Task: estimate the PBEsol result for Pu (space group Fm-3m) (remark: not the ground state).
Answer: volume 20.8 Å³ per atom
Experiment gives Pu (P21/m) a volume of 20.04 Å³/atom (diffraction).

Q: What does rev-vdW-DF2 give for CH4N2Se (space group P4/nmm)?
A: The volume is 12.0 Å³ per atom.

Task: estimate the DD-r2SCANH result for C4H9NO2Se (space group P-1) (+0.5% uniaxial strain along [010]).
Answer: computed smallest direct gap 6.950 eV

Q: What does LDA (VWN) give for UAg2Si2 (space group I4/mmm)?
A: The net magnetic moment is 0.50 μB per atom.

Q: What does TM give for Ti2Fe2In (space group P4/mbm)?
A: The net magnetic moment is 0.53 μB per atom.

Task: estimate the MACE-MPA-0 (machine-learned potential) result for RuPd4CoSi3 (space group Amm2).
Answer: bulk modulus 194 GPa

Q: What does r2SCAN give for Cu3CS4 (space group I-42m) (-1% uniaxial deformation along [001])?
A: The mean transverse strain is 0.382 %.

Q: What does LDA give for Pt2PdNi3 (space group P3m1)?
A: The net magnetic moment is 0.49 μB per atom.

Task: estimate the HSE06 result for Rb2CaMgSb2 (space group P-4m2).
Answer: mean electron effective mass 0.17 electron masses

Q: What does WC give for InAl3SbAs3 (space group P3m1) (remark: doubtful: it includes the strain energy of another functional's geometry)?
A: The formation energy is -0.30 eV per atom.

Task: estimate the PBEsol result for Ag2Cu2AlInGa2Se4Te4 (space group C2).
Answer: volume 26.2 Å³ per atom

Q: What does PBEsol give for CuO (cupric oxide) (space group P42/mmc)?
A: The density of states within about 0.2 eV of the Fermi level is 0.545 states/eV per atom and the mean Fermi velocity is 3.060 10⁵ m/s.

Task: estimate the r2SCAN result for LiAg2BiSe4 (space group I-4).
Answer: density 5.659 g/cm³, mean distance to the nearest neighbour 2.574 Å, lattice constant a 6.070 Å, lattice constant c 11.91 Å and mean distance from the Bi site to its 4 nearest neighbours 2.661 Å

Task: estimate the HISS result for A15 triniobium aluminide (space group Pm-3n) (pressurized to 4.5 GPa).
Answer: volume 16.8 Å³ per atom

Task: estimate the HSE06 result for Mo2FeGaN (space group P4/mmm) (at the lattice parameters of Cr2FeGaN).
Answer: density of states within about 0.2 eV of the Fermi level 0.422 states/eV per atom, spin polarisation near the Fermi level -22.88 % and largest spin moment on one atom 2.827 μB

Q: What does r2SCAN give for RhPdNi2Ge2 (space group P4mm) (+1.5% uniaxial deformation along [100])?
A: The volume is 13.2 Å³ per atom.

Task: estimate the PBEsol result for Li2MgSiS4 (space group I-4).
Answer: mean electron effective mass 0.50 electron masses

Task: estimate the AM05 result for Ti5WRu4 (space group P4/mmm).
Answer: density of states within about 0.2 eV of the Fermi level 0.458 states/eV per atom

Q: What does HSE06+D3(BJ) give for C4H5BrClN3 (space group P-1)?
A: The computed smallest direct gap is 3.478 eV.

Q: What does r2SCAN give for CuAl3As2Se2 (space group P-4m2)?
A: The volume is 22.2 Å³ per atom.

Q: What does N12 give for BaLi4Sb2 (space group R-3m) (remark: doubtful: the gap is so narrow that the bands may be inverted)?
A: The hole mass (harmonic mean over directions) is 0.279 m_e.

Q: What does PBEsol give for Pb2WTiO6 (space group C2/m)?
A: The volume is 12.4 Å³ per atom.

Q: What does HSE06 give for Pb3SiO5 (space group I4/mcm) (at the lattice parameters of Ba3SiO5)?
A: The mean distance to the nearest neighbour is 2.031 Å.

Task: estimate the r2SCAN result for CdSiSbAs (space group I212121).
Answer: mean electron effective mass 0.06 electron masses

Task: estimate the HSE06 result for La3Au3Bi4 (space group I-43d) (pressurized to 2 GPa).
Answer: computed smallest direct gap 0.837 eV

Task: estimate the MACE-MPA-0 (machine-learned potential) result for Au6Sn5 (space group C2/m).
Answer: formation energy -0.13 eV per atom

Q: What does OFR2 give for Ag2TlFeS4 (space group I-4) (at the lattice parameters of Ag2TlInS4)?
A: The density of states within about 0.2 eV of the Fermi level is 0.313 states/eV per atom, the spin polarisation near the Fermi level is 5.63 % and the largest spin moment on one atom is 3.507 μB.

Task: estimate the DD-RSH-CAM result for SrSbAsO6 (space group P312) ([1-100]–[0001] shear strain: +3%).
Answer: computed smallest direct gap 6.984 eV and median energy of the optical transitions 13.93 eV

Task: estimate the evGW0@r2SCAN result for AgAuZnSiTe4 (space group I-4).
Answer: computed smallest direct gap 0.617 eV

Q: What does PBEsol+SOC give for RuIr2Ge (space group Fm-3m)?
A: The density of states within about 0.2 eV of the Fermi level is 1.638 states/eV per atom, the largest spin moment on one atom is 0.732 μB and the largest orbital moment on one atom, in size is 0.068 μB.

Q: What does PBEsol0 give for Be8CoIrAl2 (space group P-4m2) (+1% uniaxial deformation along [100]) (remark: doubtful: the k-points may have missed a band edge, or a crossing of bands)?
A: The computed smallest direct gap is 1.593 eV.

Q: What does LDA give for ScGe2SbTe5 (space group P3m1) (-2% (0001) biaxial strain)?
A: The computed smallest direct gap is 0.453 eV.